DFT results

CeB6 in Pm-3m
functional: r²SCAN+D3
lattice constant a: 4.112 Å
measured: a = 4.13 Å (D2_1 (CaB6 type))

B2 HfRu
functional: vdW-DF3-opt2
lattice constant a: 3.221 Å
measured: a = 3.233 Å (diffraction)

PbCu2O2 in C2/c
functional: DFT (r2SCAN)
lattice constant a: 8.125 Å
lattice constant b: 8.349 Å
lattice constant c: 6.013 Å
cell angle β: 132.51 degrees
measured: a = 8.223, b = 8.289, c = 6.015 Å (diffraction, on the paper's own axes)

potassium blue bronze (K3Mo10O30)
functional: BEEF-vdW
lattice constant a: 19.169 Å
lattice constant b: 7.586 Å
lattice constant c: 10.331 Å
cell angle β: 120.04 degrees

Sb2O5 in C2/c
functional: r²SCAN+rVV10
lattice constant a: 12.657 Å
lattice constant b: 4.787 Å
lattice constant c: 5.431 Å
cell angle β: 103.87 degrees
measured: a = 12.65, b = 4.78, c = 5.42 Å (powder, X-ray diffraction, on the paper's own axes)

LaCuOTe in P4/nmm
functional: r²SCAN+D4
lattice constant a: 4.165 Å
lattice constant c: 9.310 Å
measured: a = 4.181, c = 9.344 Å

Bi7O5F11 in C2
functional: optB86b-vdW
lattice constant a: 13.519 Å
lattice constant b: 5.546 Å
lattice constant c: 9.219 Å
cell angle β: 95.81 degrees
measured: a = 13.524, b = 5.529, c = 9.189 Å (293 K, powder X-ray diffraction, on the paper's own axes)

Nd2Te3 in Pnma
functional: revPBE
lattice constant a: 12.445 Å
lattice constant b: 4.468 Å
lattice constant c: 12.160 Å
measured: a = 12.186, b = 4.387, c = 11.869 Å (153 K, diffraction, on the paper's own axes)

LaVI5O16 in P2_1/c
functional: r²SCANh
lattice constant a: 7.505 Å
lattice constant b: 18.068 Å
lattice constant c: 12.662 Å
cell angle β: 124.23 degrees

MoI2 in Cmce
functional: HSEsol
lattice constant a: 16.454 Å
lattice constant b: 12.561 Å
lattice constant c: 12.549 Å
measured: a = 15.803, b = 12.562, c = 12.562 Å (diffraction, on the paper's own axes)

spinel FeCr2S4 in Fd-3m
functional: AM05
lattice constant a: 9.705 Å
measured: a = 9.998 Å (spinel)

wolframite-type MgWO4 in P2/c
functional: rVV10
lattice constant a: 4.720 Å
lattice constant b: 5.752 Å
lattice constant c: 4.987 Å
cell angle β: 90.47 degrees
measured: a = 4.689, b = 5.675, c = 4.928 Å (wolframite, powder x-ray diffraction, on the paper's own axes)

DyCuGe in P6_3mc
functional: HSE06+D3
lattice constant a: 4.202 Å
lattice constant c: 6.957 Å
measured: a = 4.231, c = 7.179 Å (polycrystal, 300 K, powder XRD)

Cu2NiSn in Fm-3m
functional: LAK
lattice constant a: 6.125 Å
measured: a = 5.958 Å (Cu2MnAl type)

rhombohedral B4C
functional: rev-vdW-DF2
lattice constant a: 5.635 Å
lattice constant c: 12.091 Å
measured: a = 5.6, c = 12.1 Å

Tl3PS4 in Pnma
functional: r²SCAN+rVV10
lattice constant a: 8.758 Å
lattice constant b: 10.754 Å
lattice constant c: 8.992 Å
measured: a = 8.733, b = 10.849, c = 8.959 Å (diffraction, on the paper's own axes)

ErSi in Cmcm
functional: PBE0
lattice constant a: 4.221 Å
lattice constant b: 10.404 Å
lattice constant c: 3.774 Å
measured: a = 4.19, b = 10.35, c = 3.78 Å (diffraction, on the paper's own axes)

C15 LuIr2
functional: vdW-DF2
lattice constant a: 7.706 Å
measured: a = 7.46 Å (diffraction)

YbCd6 in I23
functional: r²SCANh
lattice constant a: 15.620 Å
measured: a = 15.638 Å (diffraction)

gamma-CuBr
functional: r²SCAN+D4
lattice constant a: 5.627 Å
measured: a = 5.69 Å (γ, cubic)

Heusler Ru2MnGa in Fm-3m
functional: rev-vdW-DF2
lattice constant a: 5.956 Å
measured: a = 5.992 Å (L21, 298 K)

CaWO4 in I4_1/a
functional: DFT (r2SCAN)
lattice constant a: 5.240 Å
measured: a = 5.242, c = 11.372 Å (scheelite, 298 K, X-ray diffraction)

K3Ta2AsSe11 in Cc
functional: revPBE+D3
lattice constant a: 14.731 Å
lattice constant b: 12.609 Å
lattice constant c: 9.775 Å
cell angle β: 100.30 degrees

diamond (C)
functional: revPBE
lattice constant a: 3.584 Å
measured: a = 3.567 Å (diamond, 298 K, natural specimen, X-ray diffraction)